How well do first-principles methods describe C4H8N6 (P21/c)?

Volume
- calculated, r²SCAN+rVV10: 8.76 Å³/atom
- lab: 9.26 Å³/atom (153 K, diffraction)
- lab: 9.19 Å³/atom (93 K, diffraction)